- hexagonal BeLiSb in P63mc: r2SCAN+rVV10 calculated E_gap 1.09 eV
- hexagonal YSb(11-22) slab in P-6m2: r2SCAN ionization potential (IP) 4.32 eV
- monoclinic Cu4Tl3KO4 in Cm: r2SCAN+U formation energy from the elements -0.77 eV/atom
- trigonal Ir3Mg2Sb(11-20) slab in P-3m1: r2SCAN surface energy 1.39 J m⁻²
- Hf2Ta4V7 in R-3m: r2SCAN (remark: the magnetic order is undecided) highest magnetic moment on any atom 0.28 μ_B, spontaneous magnetization 0.02 T, spin polarization ratio at the Fermi energy (absolute value) 0.00 %, magnetic energy difference ΔE = E_other − EFM (lowest-energy other order) 3 meV per magnetic atom
- triclinic Cr3O5 in P-1: r2SCAN+U shear modulus 77 GPa, modulus of elasticity 199 GPa
- rhombohedral W3N2 in R-3m: vdW-DF-cx formation energy from the elements -0.38 eV/atom
- orthorhombic Li2Na2B2O5(110) slab in Cmcm: r2SCAN surface energy 0.59 J m⁻²
- Pb2LaAl3O8 in Pn-3m: a fit to the RPA's screening (on r2SCAN's bands) inverse range of the dielectric screening 1.28 Å⁻¹
- trigonal MoHgAs2Se2 in P3m1: r2SCAN+rVV10 formation energy from the elements -0.33 eV/atom
- tetragonal V2CdO4 in I41/a: r2SCAN+U bulk modulus B 174 GPa
- orthorhombic SnNaCsF6 in Pbcn: r2SCAN net magnetization 0.00 Bohr magnetons per atom
- Rh2Ir in Immm: r2SCAN bulk modulus B 316 GPa
- hexagonal MnNi2S3 in P63/mmc: r2SCAN with the gap of HSE06, with independent particles film k at 193 nm 1.33, n (film, λ = 193 nm) 2.20
- tetragonal CuLiO in I4/mmm: HSE06 strongest IR peak position in HSE06 579 1/cm, maximum IR mode intensity calculated with HSE06 500 km/mol per formula unit, total IR intensity per unit volume (HSE06) 31.23 km/mol per Å³, relative contribution of the most intense peak to the total infrared intensity at the HSE06 level 47 %, HSE06 maximum zone-center phonon frequency without the non-analytical term correction 627 1/cm
- cubic Y4ON3 in Pm-3m: r2SCAN formation energy from the elements -2.30 eV/atom
- tetragonal Ni2HfCaSb2 in I-42d, temperature: 300: r2SCAN largest principal value of the r2SCAN BTE lattice thermal conductivity tensor at room temperature 4.51 W m-1 K-1, r2SCAN-BTE orientationally averaged lattice thermal conductivity at room temperature in the isotopically pure limit 4.54 W m-1 K-1, fractional four-phonon contribution to the inverse lifetime of heat-carrying phonons at room temperature from Boltzmann transport theory at the r2SCAN level 4.0 %, Λ50 at room temperature (phonon BTE, r2SCAN) 31.3 nm, κL along a at room temperature (BTE, r2SCAN) 4.51 W m-1 K-1, lattice thermal conductivity along the b axis at room temperature (BTE, r2SCAN) 4.51 W m-1 K-1
- orthorhombic CuBaCsO2 in Pnma: r2SCAN+U average volume per atom 22.5 Å³/atom
- monoclinic TiAlB2O6 in C2/c: r2SCAN+U, Reuss's bound at 300 K Reuss-averaged bulk modulus at room temperature from r2SCAN with a Hubbard U correction 209.1 GPa
- tetragonal GaZn2Nb in P42/mmc: r2SCAN calculated E_gap 0.00 eV
- orthorhombic RbNaAl2C4N8 in P21212: r2SCAN bulk modulus B 89 GPa
- monoclinic In2ZnAg2S5 in Cm: HSE06 calculated E_gap 1.24 eV
- monoclinic Be2MgSe3 in Cc: r2SCAN bulk modulus B 67 GPa
- La2CuSbSe4S in Pnma: derived from perturbation theory for the dielectric response (r2SCAN) mean Born effective charge Z* of antimony 5.62 e, largest principal refractive index 3.78
- LiErPdSn in F-43m: a learned potential, quasi-harmonic to first order, on a structure that the potential relaxed and DFT didn't orientationally averaged coefficient of linear thermal expansion α at room temperature from a machine-learned interatomic potential 13.2 ppm/°C, linear thermal expansivity α averaged over 300–1000 K with a machine-learned force field 13.8 ppm/°C, Grüneisen parameter γ at room temperature (MLIP) 1.77, thermal pressure coefficient at room temperature from a machine-learning potential 3.73 MPa/K, axial thermal expansivity along a at room temperature using a machine-learned force field 13.2 ppm/°C, coefficient of thermal expansion in the b direction at room temperature calculated with a machine learning interatomic potential 13.2 ppm/°C
- zinc-blende AlSb: a learned potential, quasi-harmonic to first order, on a structure that the potential relaxed and DFT didn't αc (300 K, MLIP) 4.3 ppm/°C; vs experiment: linear thermal expansion coefficient 4.2 10⁻⁶/K (300 K)
- tetragonal SrLi2GeS4(100) slab in I-42m: r2SCAN ionization potential (IP) 6.66 eV
- trigonal AlFe2 in P-3m1: PBEsol ρel-ph (T = 300 K, lowest-resistivity direction) 7.26 μΩ-cm, average phonon-limited current spin polarization 66 %, absolute value of the average spin polarisation of the phonon-limited current 66 %, maximum current spin polarization in any direction (electron–phonon scattering only) 72 %
- hexagonal Ba5AuP3O12 in P63/m: r2SCAN net magnetization 0.00 Bohr magnetons per atom
- tetragonal Cu8Y3Ca5O16 in P4/mmm: r2SCAN ΔR between polarizations at 633 nm 8 points, mean interband contribution to Im ε between 800 and 2500 nm 0.2, spectrally averaged (700–1350 nm) volume-normalised absorption of a small nanosphere in water 29.6 μm² per μm³, spectrally averaged (400–700 nm) volume-normalised absorption of a small nanosphere in water 11.8 μm² per μm³
- MgZr3 in Pm-3m: r2SCAN ω_log (r2SCAN) 13.6 meV, r2SCAN London penetration depth λL in the clean limit 95 nm, ξ_clean (r²SCAN) 125 nm, superconducting gap variation over the Fermi surface (r2SCAN) 53 %, λ⟨ω²⟩ (r2SCAN) 135 meV²
- hexagonal MoV3N4(10-10) slab in P63/mmc: r2SCAN surface energy 2.53 J m⁻²